With GW (G₀W₀@r2SCAN), we obtain for Cu2GeS3 [Fdd2] a calculated widest DOS gap near the Fermi level E_F of 0.548 eV and a calculated E_LUMO − E_HOMO of 0.548 eV. Experimentally, Cu2GeS3 (Cc) has a band gap of 1.59 eV (exciton photoluminescence).

Calculations on the (0 0 1) surface of TiPd8 [I4/mmm] (3.9 Å film) with MEAM (force field) yield a surface energy γ of 2.0 J/m2.

With r2SCAN+SOC, we obtain for the (1 1 0) surface of CaLaZn [I4mm] (12.7 Å film) a density of states within about 0.2 eV of the Fermi energy of 0.953 states/eV per atom.

Calculations on platinum substituting for rhodium (Pt_{Rh}) (next to 3 Ge and 8 Zn) in ordered RhZn2Ge0.5Si0.5 [P-6m2] (1 in 8) with DFT-r2SCAN yield a density of states within about 0.4 eV of the Fermi energy of 0.168 states/eV per atom.